DFT results

ordered Ba0.75Sr0.25O2 (Fmmm)
functional: DFT-LDA
remark: doubtful: it includes the strain energy of another functional's geometry
excess enthalpy over a mechanical mixture of Immm SrO2 and Immm BaO2: 10.78 meV/atom

cobalt aluminum germanide (CoAlGe) (P4/nmm)
functional: vdW-DF3-opt2
average volume per atom: 14.7 Å3/atom

yttrium hafnium nitride (Y2HfN3) (P-3m1), neutral interstitial carbon atom (C_i), 24-atom cell, from the pure elements
functional: r2SCAN+rVV10+SOC
defect formation energy: 3.99 eV

SrCaSi4 (P-3m1), (11-20) surface, 3.9 Å film
functional: r2SCAN meta-GGA
specific surface energy: 0.83 J m⁻²

AuIn8Bi2 (C2/m), (001) surface, 14.5 Å film
functional: r2SCAN meta-GGA
remark: doubtful
electronic DOS in a window of about ±0.2 eV centered on the Fermi energy: 0.327 states/eV per atom

ordered PbSe0.5Te0.5 (I41/amd)
functional: DFT (PBEsol)
average volume per atom: 30.8 Å3/atom

Ag3BrI2 (Cm), neutral O interstitial, 30-atom cell, from the pure elements
functional: r2SCAN meta-GGA
defect formation energy: 0.95 eV

Sn4GeSSe9 (Cm), sheet, 1 layer
functional: r2SCAN+D3(BJ)
theoretical min. direct gap: 0.789 eV

Hf2Ta2V3C7 (R-3m)
functional: r2SCAN meta-GGA
heat of formation: -0.73 eV per atom

NbAu2 intermetallic (Cmcm), lithium substituting for gold (Li_Au), 1 in 24
functional: r2SCAN+SOC
remark: doubtful: it includes the strain energy of another functional's geometry
substitution energy E_sub: 0.21 eV

zinc-blende BeS (F-43m), Si substituting for S, 1 in 27
functional: optB88-vdW
total magnetization of the cell: 1.997 μB
maximum local spin moment: 0.403 μB

Ru2NiCu intermetallic (P4/mmm), lithium substituting for copper (Li_Cu), 1 in 9
functional: r2SCAN+rVV10
substitution energy E_sub: 0.03 eV

lanthanum palladium silver phosphide (La2Pd3AgP4) (P-4m2)
functional: HISS
electronic DOS in a window of about ±0.4 eV centered on the Fermi energy: 0.244 states/eV per atom

ordered TiIrSi0.25Ge0.75 (Pm)
functional: r2SCAN meta-GGA
avg. distance from Si to its 9 NNs: 2.573 angstrom
avg. distance from Ge to its 9 NNs: 2.613 angstrom

Sc3CuZn2CdSi2 (Amm2)
functional: r2SCAN meta-GGA
heat of formation: -0.57 eV per atom

Ag5In4 intermetallic (P-1), neutral silver on the indium site (Ag_In) (next to 9 Ag and 3 In), 36-atom cell
functional: r2SCAN+D3(BJ)-ATM
electronic DOS in a window of about ±0.4 eV centered on the Fermi energy: 0.316 states/eV per atom

FeSi (Pm-3m), Pb substituting for Si, 1 in 16
functional: PET-MAD-S 1.6 (machine-learned potential)
substitution energy E_sub: 5.21 eV

orthorhombic AgCNS, tellurium substituting for silver (Te_Ag), 1 in 8
functional: HSE06 hybrid DFT
theoretical largest eigenvalue gap in the neighborhood of the Fermi level: 2.187 eV
theoretical E_LUMO − E_HOMO: 0.894 eV
total magnetization of the cell: 1 μB
maximum local spin moment: 0.383 μB
observed: AgCNS (C2/c): band gap 3.4 eV (powder, nanostructure, diffuse reflectance)

RuCo2CuAl4 intermetallic (R-3m), neutral aluminum vacancy (V_Al) (next to 4 Co, 3 Cu and 1 Ru), 32-atom cell
functional: r2SCAN meta-GGA
electronic DOS in a window of about ±0.4 eV centered on the Fermi energy: 0.500 states/eV per atom

CrPO5, nitrogen substituting for phosphorus (N_P) in a sheet, 1 in 4
functional: DFT (PBEsol)
conduction band minimum below the vacuum level: 5.66 eV

ilmenite-type NiTiO3, tin substituting for nickel (Sn_Ni), 12.5% Sn
functional: r2SCAN meta-GGA
remark: not the ground state
lattice parameter a: 5.050 angstrom
lattice parameter c: 13.86 angstrom
mean dopant–neighbour distance over the 6 closest atoms: 2.072 angstrom
relative variation of the volume per atom: 2.006 %

ZrMoS2Te2 (Cm)
functional: rVV10
remark: without LO-TO splitting
highest phonon wavenumber at q = 0 (without LO–TO splitting): 329 cm-1

chalcopyrite AgGaSe2, copper substituting for gallium (Cu_Ga), 1 in 8
functional: HSE06 hybrid DFT
theoretical E_LUMO − E_HOMO: 0.000 eV

Al6AsSb5 (C2), phosphorus substituting for antimony (P_Sb) (site 2 of 3), 1 in 20
functional: MACE-MPA-0 (machine-learned potential)
substitution energy E_sub: -0.61 eV